DFT results

At the DFT-PBE level, BaO3Ti in #221 (on the lattice of BaTaO3) shows a bulk modulus of 117 GPa. Experimentally, unstrained BaO3Ti (cubic perovskite, Pm-3m) has a bulk modulus of 200 GPa.

According to SevenNet-0+D3(BJ) (machine-learned potential), ZnO in F-43m has a bulk modulus of 136 GPa. Experiment gives ZnO (wurtzite, P63mc) a bulk modulus of 143 GPa.

According to DFT-PBEsol, ordered Cs0.5Li0.5TaO3 in #225 (at 2.5 GPa) has a bulk modulus of 212 GPa.

According to AM05, alpha-cristobalite SiO2 in P41212 has a bulk modulus of 20 GPa. When it is measured, the bulk modulus is 16.4 GPa (α-cristobalite, 298 K, adiabatic, Voigt-Reuss-Hill average).

According to PET-OMat-S (machine-learned potential), CoPdSi2 in #4 has a bulk modulus of 183 GPa.

At the PET-OMAD-S (machine-learned potential) level, BrHf2PSi2 in #99 (on the lattice of Hf2Si2PCl) shows a bulk modulus of 143 GPa.

At the DFT-PBEsol level, B1 InN shows a bulk modulus of 179 GPa. When it is measured, the bulk modulus is 170 GPa.

According to DFT-r2SCAN, ordered In0.25Ga0.75Sb in #38 has a bulk modulus of 49 GPa.

According to MACE-MPA-0 (machine-learned potential), MgReS6Sr2 in #225 has a bulk modulus of 57 GPa.

According to MACE-MPA-0 (machine-learned potential), Na3H6AsO7 in R3 has a bulk modulus of 41 GPa.

According to SevenNet-l3i5 (machine-learned potential), TiNbAs2Cl2 in P2/m has a bulk modulus of 18 GPa.

According to SevenNet-0 (machine-learned potential), TlGaBi2 in P4/mmm (on the lattice of TlInBi2) has a bulk modulus of 28 GPa.